formula, space group, case, theory, atomic volume [Å^3/atom], experiment
OsO2, P42/mnm, at 7.5 GPa, r2SCAN, 10.5, OsO2 (P42/mnm) at ambient pressure: volume 10.75 Å³/atom (diffraction)
InAlP2, #166, -, PBE, 19.0, -
B1 BaSe, -, -3% uniaxial strain along [111], PBEsol, 35.0, unstrained BaSe (Fm-3m): volume 35.94 Å³/atom (diffraction)
Ge2Si, #141, +1% biaxial strain in the (001) plane, PBEsol, 22.2, -
defect chalcopyrite HgAl2Se4, -, -, LDA, 24.4, volume 24.99 Å³/atom (diffraction)
AlB2-type VB2, -, -0.75% uniaxial strain along [11-20], PBEsol, 7.6, "unstrained VB2 (P6/mmm): volume 7.93 Å³/atom (295 K, diffraction)"
CaZn5, #191, -, PBEsol, 16.7, -
zinc-blende CdS, #216, at 1 GPa, PBEsol, 24.2, CdS (F-43m) at ambient pressure: volume 24.81 Å³/atom (diffraction)